Calculations on BiCrSnO5 in C2/m with PBE+U yield a maximum atom-resolved spin moment of 1.050 μ_B.

Calculations on Rb2FeNiF6 in R3m with r2SCAN yield a maximum atom-resolved spin moment of 3.670 μ_B.

With PBE, we obtain for CoAuIn2 in Cmmm (+1% biaxial strain in the (100) plane) (remark: doubtful) a maximum atom-resolved spin moment of 1.288 μ_B.

Measurements on unstrained NaFeO2 (β, Pna21) find an ordered moment of 4.2 μB (for Fe, 290 K). Calculations on NaFeO2 in #166 (uniaxially strained by -0.8% along [0001]) with r2SCAN yield a maximum atom-resolved spin moment of 3.851 μ_B.

Calculations on a 2D form of FeBr2 (in the unit cell of FeCl2) with HSE06 yield a maximum atom-resolved spin moment of 3.616 μ_B.

Calculations on Cs2LiMn3F12 in #166 with PBE+U yield a maximum atom-resolved spin moment of 3.830 μ_B.

Calculations on ScBi2FeO6 in #146 (ε_biax = +2.25% in the (0001) plane, all other strains zero) with LDA+U (remark: not the ground state) yield a maximum atom-resolved spin moment of 4.208 μ_B.

With PBE+U, we obtain for Ca4MnV3O13 in #160 a maximum atom-resolved spin moment of 3.590 μ_B.

Calculations on Na5CoSO2 in #123 (ε_biax = -1.5% in the (001) plane, all other strains zero) with revTPSS yield a maximum atom-resolved spin moment of 1.763 μ_B.

With PBE+U, we obtain for Na3AgNiO3 in #9 a maximum atom-resolved spin moment of 1.640 μ_B.

In experiments on PVO4 (Cmcm), the ordered moment is 0.8 μB (for V, at 2 K, by neutron diffraction, on a powder). With PW91, we obtain for orthorhombic PVO4 in #63 (uniaxially strained by -2.4% along [100]) (remark: not the ground state) a maximum atom-resolved spin moment of 1.909 μ_B.

When unstrained LiCrS2 (P-3m1) is measured, the ordered moment is 2.26 μB (powder, for Cr, neutron diffraction). Calculations on LiCrS2 in #12 (uniaxially strained by -0.5% along [001]) with PBEsol yield a maximum atom-resolved spin moment of 2.656 μ_B, an energy relative to the unstrained structure of 0.142 meV atom⁻¹ and a uniaxial stress σ (positive in tension) of -0.490 GPa.